NbC (P-6m2) by MACE-MPA-0 (machine-learned potential) → volume 11.8 Å³/atom [experimental value: NbC (Fm-3m): volume = 11.16 Å³/atom (diffraction)]
ordered Ba$_{0.5}$Sr$_{0.5}$VS$_{3}$ (P$\bar{6}$m2) by GGA-PBE → density 3.955 g/cm³, mean distance to the nearest neighbour 2.565 Å, lattice constant a 6.652 Å, lattice constant c 5.689 Å, mean distance from the V site to its 6 nearest neighbours 2.375 Å
Mn$_{3}$Co$_{20}$P$_{6}$ (Fm$\bar{3}$m) by GGA-PBE → volume 11.4 Å³/atom
AlAsO4 (P3221) by PBE+D3(BJ) (remark: doubtful) → hole mass (harmonic mean over directions) 6.237 m_e